Simulation summary

1. YCo4P2 (P42/mnm): r²SCAN + spin-orbit coupling magnetic anisotropy energy density 0.52 MJ/m³, magnetic anisotropy energy (MAE) 0.074 meV per magnetic atom, μ₀H_a 1.8 T, magnetic hardness parameter 1.13, BH_max limit 102 kJ/m³
2. IrMoSe₄ (P1, triclinic): r²SCAN+rVV10 formation enthalpy -0.51 eV atom⁻¹
3. Si₃Ge with an a-Ti₀.₈Zr₀.₂O₂ overlayer: r²SCAN with hybrid band edges (remark: a learned potential made the glass; this method failed its lab check) electron barrier height 0.306 eV
4. TiNbRhIr (I-4m2, tetragonal): DFT-r2SCAN absolute value of eQV_zz/h at the iridium nucleus 13.5 MHz, highest nuclear quadrupole resonance frequency of iridium 6.75 MHz
5. wurtzite-derived Zn₃WN₄, Mn_Zn defect, site 4b at 0.25 0.33 0.5: r²SCAN with HSE06 band edges (2+/3+) level relative to the valence band maximum 0.32 eV
6. TlGdS₂ (R-3m, rhombohedral): r²SCAN+rVV10 widest phononic band gap 34 cm^-1
7. ordered Hf₀.₇₅Zr₀.₂₅O₂ (P1, triclinic), Nb_Zr defect: r²SCAN with HSE06 band edges (0/1+) level relative to the valence band maximum 3.93 eV, (0/1+) level's depth below the conduction band minimum 1.85 eV, (1−/0) level relative to the valence band maximum 4.39 eV, (1−/0) level's depth below the conduction band minimum 1.39 eV
8. BaAuZn₃ (I4mm, tetragonal), Au-197 Moessbauer spectrometry: DFT-r2SCAN ΔEQ(Au) -1.10 mm/s, Vzz(Au) -10.4 ×10²¹ V/m², asymmetry parameter of the electric field gradient at Au 0.00
9. Ag₂Au₂Zn (C2/c, monoclinic), Au-197 Moessbauer spectrometry: DFT-r2SCAN ΔEQ(Au) -0.58 mm/s, Vzz(Au) -4.87 ×10²¹ V/m², asymmetry parameter of the electric field gradient at Au 0.88
10. HgMnTe₂ (R3m, rhombohedral): r²SCAN+rVV10 absolute value of eQV_zz/h at the manganese nucleus 0.615 MHz, highest nuclear quadrupole resonance frequency of manganese 0.184 MHz
11. TiRhPdAu (Pmmm), 197Au Mössbauer spectrum: DFT-r2SCAN ΔEQ(Au) -1.11 mm/s, Vzz(Au) -9.21 ×10²¹ V/m², asymmetry parameter of the electric field gradient at Au 0.92
12. FePS (P21/c), holes: HSE06 + spin-orbit coupling thermoelectric power (TEP) at 600 K with doping of 1e+18 per cubic centimetre 623 uV/K, thermoelectric power (TEP) at 600 K with doping of 1e+19 per cubic centimetre 426 uV/K, thermoelectric power (TEP) at 600 K with doping of 1e+20 per cubic centimetre 240 uV/K, thermoelectric power (TEP) at 600 K with doping of 1e+21 per cubic centimetre 118 uV/K
13. BaSrCa₂Zn (P4/mmm, tetragonal): DFT-r2SCAN asymmetry parameter of the electric field gradient at Ca 0.02
14. SrAgScTe₃ (P2₁/m, monoclinic): r²SCAN + spin-orbit coupling (remark: The undoped crystal's own electrons and holes change the coefficient by 10 μV/K or more up to 10¹⁸ per cm³ at 600 K and up to 10¹⁹ at 900 K, and the second set's often at heavier doping and lower temperature too. Those values hang on the gap, and on giving electrons and holes the same relaxation time. r2SCAN usually makes a gap too narrow. HSE06 gives these bands a gap of 0.81 eV) undoped thermopower S at 900 K with relaxation time inversely proportional to the DOS 3 uV/K
15. V6CoGe (Pm-3): r²SCAN + spin-orbit coupling magnetic anisotropy energy density 0.27 MJ/m³, magnetic anisotropy energy (MAE) 0.17 meV per magnetic atom
16. NiCr₃(SO₄)₆ (R3, rhombohedral), at 300 K: r²SCAN+U upper cut-off frequency enclosing 50% of the integrated spectral thermal conductivity κ(ω) 54 cm^-1, upper cut-off frequency enclosing 90% of the integrated spectral thermal conductivity κ(ω) 176 cm^-1
17. Co2FePdSe6 (R3): DFT-r2SCAN Weiss temperature 57 K
18. Y₄Cu₃Al (Pmm2, orthorhombic): DFT-r2SCAN net magnetization 0.01 μ_B/atom
19. BaPbHgCl₆ (P-31c, trigonal): r²SCAN+rVV10 Vzz(Hg) -0.39 ×10²¹ V/m², asymmetry parameter of the electric field gradient at Hg 0.00, absolute value of eQV_zz/h at the mercury nucleus 3.67 MHz, highest nuclear quadrupole resonance frequency of mercury 1.84 MHz
20. CaLaIrO₆ (P-31c, trigonal): DFT-r2SCAN Vzz(Ir) 10.7 ×10²¹ V/m², asymmetry parameter of the electric field gradient at Ir 0.00, absolute value of eQV_zz/h at the iridium nucleus 212 MHz, highest nuclear quadrupole resonance frequency of iridium 106 MHz
21. IrCuAu (P4/nmm, tetragonal): DFT-r2SCAN Vzz(Au) 8.23 ×10²¹ V/m², asymmetry parameter of the electric field gradient at Au 0.00, absolute value of eQV_zz/h at the gold nucleus 109 MHz, highest nuclear quadrupole resonance frequency of gold 54.4 MHz
22. HfAu₂Zn (P6₃/mmc, hexagonal), Au-197 Moessbauer spectrometry: DFT-r2SCAN ΔEQ(Au) -0.14 mm/s, Vzz(Au) -1.28 ×10²¹ V/m², asymmetry parameter of the electric field gradient at Au 0.00
23. SrCoNiAs2 (I-4m2): r²SCAN + spin-orbit coupling magnetic anisotropy energy density -0.31 MJ/m³, magnetic anisotropy energy (MAE) -0.18 meV per magnetic atom
24. LaOBr (P4/nmm), on the r2SCAN structure: G₀W₀@PBE calculated minimum direct energy gap 6.03 eV [lab value: optical gap = 5.35 eV (powder, diffuse reflectance edge)]
25. Ru3Si (P4/mmm): DFT-r2SCAN lowest unscreened intraband plasma energy over electric-field directions 4.90 eV, lowest plasmon frequency 16.96 eV, hyperbolic window width 0.00 eV
26. LaVOSe2 (C2/m): r²SCAN + spin-orbit coupling magnetic anisotropy energy density 0.038 MJ/m³, magnetic anisotropy energy (MAE) 0.023 meV per magnetic atom
27. Cmce Ga(111) on P-62m TaN(11-20): r²SCAN+rVV10 contact potential difference Φ(film) − Φ(substrate) -0.80 eV
28. ZrTaFeRu (P4mm, tetragonal): r²SCAN + spin-orbit coupling μ_orb of Zr (spins ∥ a) -0.013 Bohr magnetons, μ_orb of Ta (spins ∥ a) -0.006 Bohr magnetons
29. beta-dimagnesium silicide, Hᵢ defect: DFT-HSE06 (remark: further charges may be stable) (1−/1+) level relative to the valence band maximum 0.45 eV, (1−/1+) level's depth below the conduction band minimum 0.11 eV
30. Sc3Mg (P4/mmm): DFT-r2SCAN AU 3.9
31. Ca₂Zr₃O₈ (C2/m, monoclinic), N_O defect, site 4i at 0.1 0 0.41, in the growth that favours it most: r²SCAN with HSE06 band edges E_form at the VBM (q = +2) -0.02 eV
32. GeV₄Se₈ (I-4m2, tetragonal), Va_V⁰ defect, V-rich: DFT-r2SCAN (remark: ends as Ge on V's site, 4.4 Å from a vacancy of Ge) variation of the total magnetic moment -3.5 Bohr magnetons